Task: estimate the WC result for HfTiCr2N4 (P2/m) (remark: doubtful: it includes the strain energy of another functional's geometry).
Answer: ΔH_f -1.5 eV/atom

Task: estimate the revPBE result for CoPtNi₂Al₄ (I4/mmm, no. 139) (biaxial ε_∥ = -1.5%, (001) plane).
Answer: magnetic moment 0.1 μB/atom

Task: estimate the r2SCAN+D3(BJ) result for hafnium(III) chloride (HfCl₃) (P6₃/mcm, no. 193) (under 1 GPa) (remark: doubtful).
Answer: electronic DOS in a window of about ±0.2 eV centered on the Fermi energy 0.298 states/eV per atom

Q: What does r2SCAN+D3(BJ) give for ordered Ga₀.₇₅Al₀.₂₅N (R3̄m, no. 166) (biaxial ε_∥ = +0.75%, (0001) plane)?
A: The electron effective mass m* is 0.27 m₀.

Q: What does HSE06@PBE give for LiBiZr₂O₆ (Pmm2, no. 25)?
A: The theoretical smallest valence-to-conduction band gap at the same k-point is 4.172 eV.

Task: estimate the MACE-MPA-0 (machine-learned potential) result for ordered Sc₀.₅Al₀.₅N (Imma, no. 74).
Answer: atomic volume 10 A^3/atom

Q: What does r2SCAN+rVV10 give for Ge₂Si₅C₅ (P3m1, no. 156)?
A: The a-axis lattice constant is 2.968 angstrom, the lattice constant c is 19.63 angstrom, the ρ is 3.835 g/cm^3, the mean distance to the closest neighbouring atom is 1.911 angstrom, the shortest C–neighbor distance in the first coordination shell is 1.786 angstrom and the distance from C to its farthest first-shell neighbor is 2.062 angstrom.

Experiment gives MgCuSn (F-43m) a volume of 20.09 Å³/atom (diffraction).
Q: What does PW91 give for half-Heusler MgCuSn?
A: The atomic volume is 20 A^3/atom.

Q: What does PBEsol give for ordered In₀.₅Ga₀.₅Sb (P3m1, no. 156) (biaxial ε_∥ = +2%, (0001) plane)?
A: The strain perpendicular to the (0001) plane is -1.102 %.

Q: What does PBEsol give for In₃As₂Sb (P3m1, no. 156) (remark: without LO-TO splitting)?
A: The highest optical phonon frequency at Γ is 208 cm-1.

Q: What does PET-OMAD-S+D3(BJ) (machine-learned potential) give for Ga4Te2SeS (Cm)?
A: The bulk elastic modulus is 36 GPa.

Experiment gives Si (phase not stated) an electron mass of 0.19 m_e (light electrons (smaller of two masses)).
Task: estimate the optB88-vdW result for Si (C2/m) (remark: doubtful: the gap is so narrow that the bands may be inverted).
Answer: electron effective mass m* 0.30 m₀